monoclinic As1 C11 Si6 Ti6 (Cm, no. 8), far pair
functional: PET-OMat-S (machine-learned potential)
binding energy Eb of the defect pair (negative for attraction): -1.159 eV

HfSnS2Se2 (Pm), sheet, 2 layers
functional: PBE+D3(BJ)
cleavage energy: 0.4 J/m²

Hf1 Si1, slab cut parallel to the (10-10) plane, about 13 Å thick
functional: DFT (PBE)
density of states within about 0.2 eV of the Fermi energy: 0.266 states/eV per atom

monoclinic As3 In6 P2 Sb1 (Cm, no. 8)
functional: DFT (PBE)
transverse wave speed cT in a polycrystalline solid: 2.199 km/s
Debye characteristic temperature from elastic data: 236.0 K

O2 V1, slab cut parallel to the (100) plane, about 11 Å thick
functional: vdW-DF-cx
vacuum work function: 5.9 eV

monoclinic Ge1 O6 Si2 (C2, no. 5)
functional: HSE06@PBE
calculated bandgap: 6.3 eV

tetragonal Ag1 In8 Ni3 (P422, no. 89)
functional: DFT (PBEsol)
remark: doubtful: it includes the strain energy of another functional's geometry
E_f: -0.1 eV atom⁻¹

CuAu-ordered In0.5Ga0.5P
functional: DFT (PBEsol)
ΔE_mix vs. F-43m InP and F-43m GaP: 23.79 meV atom⁻¹

Co3NiSi8 (Pm-3m), Ag substituting for Ni, 1 in 4
functional: DFT (r2SCAN)
density of states within about 0.4 eV of the Fermi energy: 0.261 states/eV per atom

hexagonal Al1 Ga2 N3 (P63mc, no. 186), neutral vacancy on the Al sublattice, 48-atom cell
functional: DFT (PBE)
mean outward NN displacement Δr around the defect: 0.246 Å
maximum host-atom displacement: 0.284 Å

Na2AgBi3S6 (P-1), neutral Bi vacancy (site 1 of 2), 24-atom cell, from the pure elements
functional: DFT (r2SCAN)
remark: doubtful: it includes the strain energy of another functional's geometry
formation energy: 3.2 eV

Mg2Zn5O7 (R3m)
functional: HSE06+D3(BJ)-ATM
calculated max. energy gap near EF: 2.803 eV
calculated HOMO-LUMO gap: 2.803 eV

rock-salt CaTe (001) (Fm-3m, no. 225), 18.9 Å film
functional: hybrid DFT (HSE06)
calculated direct gap Eg,dir: 2.411 eV

tetragonal Hf4 Ni1 P1 (101) (P4/mcc, no. 124), 8.0 Å film
functional: optB86b-vdW
density of states within about 0.2 eV of the Fermi energy: 0.944 states/eV per atom

monoclinic ordered TiSi0.5Ge0.5 (C2/m, no. 12), In on the Si site, 25% In
functional: DFT (r2SCAN)
density of states within about 0.4 eV of the Fermi energy: 0.591 states/eV per atom

MnP-type NiGe (010), 5.1 Å film
functional: DFT (PBEsol)
density of states within about 0.4 eV of the Fermi energy: 0.529 states/eV per atom

monoclinic Co3 Ge2 Ni1 (Pm, no. 6)
functional: DFT (PBEsol)
total magnetic moment per atom: 0.3 μB/atom

rhombohedral Cl12 Cs4 Ge1 Ti1 (R-3m, no. 166), neutral interstitial O, 36-atom cell, from the pure elements
functional: DFT (LDA)
remark: doubtful: it includes the strain energy of another functional's geometry
formation energy: -0.4 eV

orthorhombic Si4 Ta1 Zr1 (110) (F222, no. 22), 6.4 Å film
functional: DFT (PBEsol)
surface energy γ: 2.5 J/m²

PbSb2O6-type CaSb2O6 (11-20), 5.3 Å film
functional: r2SCAN+D4
valence band maximum below the vacuum level: 7.2 eV

InGaZnO4 (R3m), (11-20) surface, 8.4 Å film
functional: revPBE
remark: doubtful: it includes the strain energy of another functional's geometry
surface energy γ: 0.8 J/m²

rhombohedral ordered Ga0.5Al0.5P0.5As0.5 (R3m, no. 160), In on the Al site, 1 in 7
functional: DFT (r2SCAN)
lattice constant a: 3.956 Å
lattice parameter c: 19.40 Å
mean dopant-site bond length (CN = 4): 2.563 Å
ΔV_atom/V_atom: 1.605 %

trigonal P2 Pd3 S8 (P-3m1, no. 164), 2D slab, 2 layers
functional: DFT (LDA)
EA: 4.5 eV

rhombohedral ordered GaP0.6As0.4 (11-20) (R3m, no. 160), 4.0 Å film
functional: HSE03
EA: 3.5 eV

orthorhombic ordered Ga0.5Al0.5P (Pmn21, no. 31), neutral vacancy on the Al sublattice, 32-atom cell
functional: DFT (PBE)
mean outward NN displacement Δr around the defect: -0.057 Å
maximum host-atom displacement: 0.060 Å

NiAgAl2 (R-3m), (11-20) surface, 5.6 Å film
functional: WC
vacuum work function: 4.1 eV

HfTiO4 (Pmc21), (110) surface, 10.7 Å film
functional: DFT (LDA)
valence band maximum below the vacuum level: 7.7 eV

NbSe2 (P63/mmc), sheet, 4 layers
functional: optB88-vdW
vacuum work function: 5.8 eV
expt.: NbSe2 (P63/mmc): work function = 5.9 eV

diamond cubic Si
functional: WC
polycrystalline longitudinal elastic wave velocity vl: 8.742 km/s
transverse wave speed cT in a polycrystalline solid: 5.180 km/s
Debye characteristic temperature from elastic data: 626.0 K
expt.: longitudinal speed of sound = 8430 m/s, transverse speed of sound = 5420 m/s, or 5.42 km/s (average value), Debye temperature = 645 K (diamond, 300 K)

orthorhombic Ru2 Si3 W1 Zr3 (010) (Amm2, no. 38), 17.7 Å film
functional: DFT (PBE)
vacuum work function: 4.0 eV

TaW2N3 (P-62c), (10-10) surface, 13.0 Å film
functional: SevenNet-0 (machine-learned potential)
surface energy γ: 1.3 J/m²

spinel CuTiCrS4 (Imma, no. 74)
functional: SevenNet-0 (machine-learned potential)
atomic volume: 18 Å3/atom